{"compound": "GeSi₂C₂Sn", "space_group": "Cm, monoclinic", "system": "-1.5% equibiaxial strain in (100)", "method": "DFT (PBE)", "electronic density of states near the Fermi level (within about 0.2 eV) [states/eV per atom]": 0.110, "strain energy [meV per atom]": 5.987, "average in-plane normal stress (+ tensile, − compressive) [GPa]": -4.034}
{"compound": "Y2O2Se", "space_group": "P-3m1", "system": "+1% uniaxial strain along [0001]", "method": "DFT (PBE)", "volume [Å^3/atom]": 18}
{"compound": "YScAlN₃", "space_group": "Imm2, orthorhombic", "method": "PET-OMAD-S (machine-learned potential)", "remark": "without LO-TO splitting", "top zone-centre optical mode [1/cm]": 602}
{"compound": "Mo₄Se₃", "space_group": "R-3m, rhombohedral", "method": "PBE+D3(BJ)", "ΔHf [eV/atom]": 0.1}
{"compound": "RuNiGe2", "space_group": "P4/mmm", "system": "on the lattice of RuNiSi2", "method": "AM05", "electronic density of states near the Fermi level (within about 0.2 eV) [states/eV per atom]": 0.400, "⟨vF⟩ [10⁵ m/s]": 4.886}
{"compound": "Ca₃Zn₆As₃BiP₂", "space_group": "P31m, trigonal", "system": "+1.6% uniaxial deformation along [11-20], cell otherwise fixed", "method": "DFT (PBE)", "strain energy [meV per atom]": 1.789, "stress along the uniaxial loading direction (positive for tension) [GPa]": 1.780}
{"compound": "CdHgSSe", "space_group": "P3m1, trigonal", "system": "-1% equibiaxial strain in (0001)", "method": "B3LYP", "theoretical Eg (direct) [eV]": 1.010}
{"compound": "cubic aluminum phosphide", "measured": "bulk modulus = 95 GPa", "method": "PET-OMat-S+D3(BJ) (machine-learned potential)", "K0 [GPa]": 88}
{"compound": "InGaN2", "space_group": "P3m1", "system": "+1% biaxial strain in the (10-10) plane", "measured": "In0.5Ga0.5N (alloy, wurtzite, P63mc): band gap = 1.75 eV (film, 295 K, optical absorption)", "method": "GW (G0W0 from PBE)", "theoretical Eg (direct) [eV]": 0.389}
{"compound": "CrMoO₆", "space_group": "P4/mmm, tetragonal", "method": "DFT (PBE)", "a [Å]": 5.245, "unit-cell parameter c [Å]": 3.739, "theoretical density [g cm⁻³]": 3.938, "mean nearest-neighbour (NN) spacing [Å]": 1.830}
{"compound": "potassium niobate (KNbO₃)", "space_group": "R-3, rhombohedral", "measured": "KNbO3 (distorted perovskite, Amm2): density = 4.62 g/cm³", "method": "DFT (PBEsol)", "theoretical density [g cm⁻³]": 3.992, "mean nearest-neighbour (NN) spacing [Å]": 2.055, "a [Å]": 5.436, "unit-cell parameter c [Å]": 17.55, "average nearest-neighbor distance at the 6-coordinate K site [Å]": 2.702}
{"compound": "ordered CdS₀.₅Se₀.₅", "space_group": "P3m1, trigonal", "system": "-0.75% uniaxial strain parallel to [0001]", "method": "PET-OMAD-S (machine-learned potential)", "volume [Å^3/atom]": 26}
{"compound": "HfTaMo2", "space_group": "P4/mmm", "method": "r2SCAN meta-GGA", "ΔHf [eV/atom]": -0.1}
{"compound": "Pb₂HfNbO₆", "space_group": "P4/mmm, tetragonal", "method": "DFT (PBEsol)", "a [Å]": 4.074, "unit-cell parameter c [Å]": 8.146, "theoretical density [g cm⁻³]": 9.604, "mean nearest-neighbour (NN) spacing [Å]": 2.193}
{"compound": "ordered Hf₀.₇₅Zr₀.₂₅O₂", "space_group": "I-42m, tetragonal", "method": "DFT (PBE)", "theoretical Eg (direct) [eV]": 4.401}
{"compound": "4H-Ag", "space_group": "P63/mmc", "method": "LDA (VWN)", "electronic density of states near the Fermi level (within about 0.2 eV) [states/eV per atom]": 0.280, "⟨vF⟩ [10⁵ m/s]": 13.52}